DFT results

Measurements on KLaS2 (R-3m) find a band gap of 3.82 eV (doped, band edge in photoluminescence excitation). Calculations on KLaS2 (potassium lanthanum sulfide) (R-3m, rhombohedral) with HSE06 hybrid DFT yield a calculated bandgap energy of 3.5 eV. Calculations on ZrPd8In7 (Pm-3m) with r2SCAN meta-GGA yield a volume per atom of 18 Å3/atom. With r2SCAN meta-GGA, we obtain for rock-salt calcium oxide (Fm-3m, cubic) a Debye velocity vD of 5.45 km s⁻¹, a maximum sound velocity over all directions of 8.29 km s⁻¹, a min. single-crystal sound speed (all directions) of 4.85 km s⁻¹, a polycrystalline specific acoustic impedance ρv_L of 27.7 MRayl and a minimum lattice thermal conductivity at 300 K (Cahill model) of 1.33 W/mK. With HSE06 hybrid DFT, we obtain for BiGeTe3 (P-31m, trigonal) a calculated minimum direct band gap of 0.76 eV and a calculated band-gap energy (incl. SOC) of 0.08 eV. With r2SCAN meta-GGA, we obtain for CoCe3C4 (P-1, triclinic) (remark: the magnetic order is undecided) a magnetic moment per atom of 0.0 μB/atom. Calculations on YZr2Sn (Cmcm) with r2SCAN meta-GGA yield a bulk modulus K of 79 GPa. Calculations on Li2TiTeO6 (Pnn2) with r2SCAN+rVV10 yield a volume per atom of 10 Å3/atom. Experiment gives Cu2PbO2 (C2/c) a volume of 15.08 Å³/atom (diffraction). Calculations on Cu2PbO2 (C2/c, monoclinic) with r2SCAN+rVV10 yield a volume per atom of 15 Å3/atom. Calculations on MnInAlS4 (I-4) with r2SCAN+rVV10 yield a bulk modulus K of 42 GPa. Calculations on BiYSe3 (R3m, rhombohedral) with strained cells' levels (r2SCAN, without spin-orbit coupling) yield a deformation potential E_def of the valence band of 2.8 eV. With HSE06+D3, we obtain for Sr2CdAs2 (Cmc21) a magnetic moment per atom of 0.0 μB/atom. Calculations on Sc3P2S (Immm, orthorhombic) with r2SCAN meta-GGA yield a calculated bandgap energy of 0.0 eV.